r2SCAN predicts that NdZnIn [P63/mmc] has a modulus of rigidity of 48 GPa and an E of 115 GPa.
r2SCAN gives the (0001) surface of InHf3N2 [P63/mmc] a surface formation energy of 1.84 J/m2.
r2SCAN predicts that the (110) surface plane of Sr<sub>6</sub>Al<sub>7</sub>O<sub>16</sub> [I-43d, cubic] has a surface formation energy of 1.18 J/m2.
the study of doping limits (r²SCAN+rVV10, against HSE06's band edges) predicts that CsAgZrTe3 [P21/m] has an n-type Fermi-level limit below E<sub>C</sub> of -0.28 eV, a p-type Fermi-level pinning energy above the valence-band maximum of -0.57 eV and a lesser of the p-type doping limit above E<sub>V</sub> and the n-type doping limit below E<sub>C</sub> of -0.57 eV.
r²SCAN+rVV10 gives zinc-blende InP a modulus of rigidity of 34 GPa and an E of 88 GPa. Experiment gives InP (F-43m) a shear modulus of 34.3 GPa (isotropic average of measured elastic constants) and a Young's modulus of 89 GPa.
r²SCAN+rVV10 predicts that ScGa<sub>2</sub> [Imma, orthorhombic] has a formation enthalpy of -0.64 eV atom⁻¹.
r2SCAN gives Mg<sub>4</sub>SiS<sub>6</sub> [Cc, monoclinic] an average volume per atom of 21.5 A^3/atom.
HSE06 predicts that Na<sub>2</sub>ZnSe<sub>2</sub> [Ibam, orthorhombic] has a computed electronic band gap of 2.81 eV. In experiments on it, the band gap is 2.9 eV (powder, diffuse reflectance).